DFT results

1. B2 CuY, La-for-Y substitution, 6.25% La: DFT (PBEsol) cell parameter a 3.433 angstrom, average of the 8 shortest interatomic distances from the doping site 3.040 angstrom, ΔV/V (per-atom volumes) 0.821 %
2. C2GeSi2Sn (I-4m2), Bi-for-Sn substitution, 1 in 5: DFT (PBE) cell parameter a 3.547 angstrom, length of lattice vector c 15.30 angstrom, average of the 4 shortest interatomic distances from the doping site 2.300 angstrom, ΔV/V (per-atom volumes) 1.462 %
3. SeTeZr (P3m1): PBE+D3(BJ) cell parameter a 3.801 angstrom, length of lattice vector c 6.346 angstrom, D_calc 6.230 g cm⁻³, ⟨d_NN⟩ 2.750 angstrom, average interlayer distance d 6.346 angstrom
4. SSb2SeTe (P2/m): PBE+D3(BJ) cell parameter a 7.029 angstrom, b 4.062 angstrom, length of lattice vector c 9.761 angstrom, lattice parameter β (conventional cell) 103.5 °
5. α-germanium(IV) nitride: DFT (r2SCAN) cell parameter a 8.214 angstrom, length of lattice vector c 5.940 angstrom; vs lab value: a = 8.196, c = 5.93 Å (α)
6. Hf2TiCN2 (I4/mmm): DFT (PBE) cell parameter a 3.158 angstrom, length of lattice vector c 13.71 angstrom
7. Mg2Cd3Te5 (P1), Cl substituting for Te (site 5 of 5), 1 in 15: DFT (PBE) cell parameter a 4.668 angstrom, b 4.669 angstrom, length of lattice vector c 19.09 angstrom, average of the 4 shortest interatomic distances from the doping site 2.876 angstrom, ΔV/V (per-atom volumes) 0.421 %
8. Sc2AlInN4 (Pmm2), C substituting for N (site 2 of 4), 1 in 16: DFT-LDA (remark: doubtful: the cells may differ in a second way, such as a distortion that only some of them made, so their differences needn't come from the stated change) cell parameter a 3.122 angstrom, b 4.460 angstrom, length of lattice vector c 6.174 angstrom, average of the 6 shortest interatomic distances from the doping site 2.187 angstrom, ΔV/V (per-atom volumes) 0.776 %
9. CdS2Zn (P6_3mc): DFT (PBE) cell parameter a 4.011 angstrom, length of lattice vector c 13.24 angstrom, D_calc 4.356 g cm⁻³, ⟨d_NN⟩ 2.410 angstrom, closest atom–atom distance 2.346 angstrom
10. C6PbSi5 (P3m1): DFT (PBE) cell parameter a 3.193 angstrom, length of lattice vector c 15.87 angstrom
11. MgNi2O4 (I4_1/a), Ag-for-Mg substitution, 1 in 4: DFT (PBE) cell parameter a 5.937 angstrom, length of lattice vector c 8.262 angstrom, average of the 4 shortest interatomic distances from the doping site 2.144 angstrom, ΔV/V (per-atom volumes) 1.881 %
12. Mo2SSe7W2 (Cm): PBE+D3(BJ) cell parameter a 26.02 angstrom, b 3.261 angstrom, length of lattice vector c 5.647 angstrom
13. 3R-molybdenum diselenide, As-for-Se substitution (site 1 of 2), under -0.75% of biaxial strain in the (0001) plane, 1 in 24: PBE+D3(BJ) cell parameter a 3.259 angstrom, length of lattice vector c 18.72 angstrom, average of the 3 shortest interatomic distances from the doping site 2.535 angstrom, ΔV/V (per-atom volumes) -1.851 %
14. B4CrFe (P-6m2): DFT (PBEsol) cell parameter a 2.778 angstrom, length of lattice vector c 6.941 angstrom
15. KCu3O2 (R-3m): DFT (PBEsol) cell parameter a 6.128 angstrom, D_calc 4.446 g cm⁻³, ⟨d_NN⟩ 1.947 angstrom
16. In2SSe (P-3m1): PBE+D3(BJ) cell parameter a 3.946 angstrom, length of lattice vector c 16.39 angstrom
17. CrPTi (P-62m): DFT (PBEsol) cell parameter a 6.344 angstrom, length of lattice vector c 3.200 angstrom, D_calc 5.843 g cm⁻³, ⟨d_NN⟩ 2.379 angstrom, closest atom–atom distance 2.270 angstrom; vs lab value: a = 6.4, c = 3.29 Å (diffraction)
18. SeTeZn2 (P3m1): DFT (PBE) cell parameter a 4.211 angstrom, length of lattice vector c 20.74 angstrom
19. Co6Ru (C2/m): DFT (PBEsol) cell parameter a 7.860 angstrom, b 3.493 angstrom, length of lattice vector c 5.532 angstrom, D_calc 10.04 g cm⁻³, ⟨d_NN⟩ 2.438 angstrom, lattice parameter β (conventional cell) 97.90 °
20. Ge5N8Si (Pm): DFT (r2SCAN) cell parameter a 7.964 angstrom, b 3.053 angstrom, length of lattice vector c 7.979 angstrom
21. GePt2SiTi2 (R3m), B-for-Si substitution, 1 in 4: DFT (PBEsol) cell parameter a 4.132 angstrom, length of lattice vector c 20.34 angstrom, average of the 4 shortest interatomic distances from the doping site 2.487 angstrom, ΔV/V (per-atom volumes) -1.294 %
22. L12-ordered Au3Cu: DFT (PBEsol) cell parameter a 3.971 angstrom, D_calc 17.36 g cm⁻³, ⟨d_NN⟩ 2.808 angstrom, closest atom–atom distance 2.808 angstrom; vs lab value: a = 3.98 Å (cubic, ordered)
23. InN5Sc2Y2 (C2/m): DFT (PBEsol) cell parameter a 10.99 angstrom, b 3.318 angstrom, length of lattice vector c 8.052 angstrom
24. H6LiSrTi (F-43m), Pt-for-Ti substitution, 1 in 4: DFT (PBEsol) cell parameter a 7.530 angstrom, average of the 6 shortest interatomic distances from the doping site 1.644 angstrom, ΔV/V (per-atom volumes) -1.447 %